Computed values

Formula  Space group  System  Method  Remark  Result  measured
HgCa4Se5  No. 160  -  r2SCAN  -  shear modulus 6 GPa; Young's modulus 17 GPa  -
Pt2Y2O7  No. 227  -  HSE06  -  calculated band gap 3.19 eV  -
scheelite-type ReNaO4  -  -  HSE06  -  volume 14.5 Å³ per atom  -
MgLa2GeO6  No. 14  (11-2) surface  r2SCAN  -  ionization energy 6.36 eV  -
N2Se2S2CF3O3  No. 14  -  HSE06+D3  -  magnetic moment 0.00 μB per atom  -
MnCu4Se4  No. 121  temperature: 300  Boltzmann equation in the hybrid HSE06  without scattering by electrons or spins, k-mesh untested; metallic, and in good metals electrons carry most of the heat; the lattice part leaves out scattering by electrons, so may be too high  mean lattice thermal conductivity at 300 K by the Boltzmann equation in HSE06 2.20 W/(m K); lattice thermal conductivity in its worst direction at 300 K by the Boltzmann equation in HSE06 1.99 W/(m K); ratio of the best direction's lattice thermal conductivity to the worst's at 300 K by the Boltzmann equation in HSE06 1.16  -
Mn2Th2C3  No. 12  double counting: fixed, bands: r2scan, kelvin: 600  r²SCAN+DMFT at 600 K with a fixed double counting, paramagnetic, with an assumed rate for phonons  with mostly assumed scattering  resistivity at 600 K by DMFT 141 μΩ cm; paramagnet's Seebeck coefficient at 600 K by DMFT -12 μV/K  -
Si2BP  I-42d  -  r2SCAN  -  electronic permittivity by r2SCAN 10.32  -
Be3Co2  No. 63  -  r2SCAN  -  magnetic moment 0.00 μB per atom  -
Ru2Mg3  No. 213  -  r2SCAN  -  volume 16.5 Å³ per atom  volume 16.68 Å³/atom (293 K, diffraction)
chalcopyrite GaCuTe2  -  -  r2SCAN  -  volume 27.3 Å³ per atom  -
hexagonal Sb2Te  P-3m1  wavelength: 633, thickness: 10  r²SCAN+rVV10  only rough, in a semimetal  ratio of the second-greatest to the greatest of the three principal plasma energies 1  -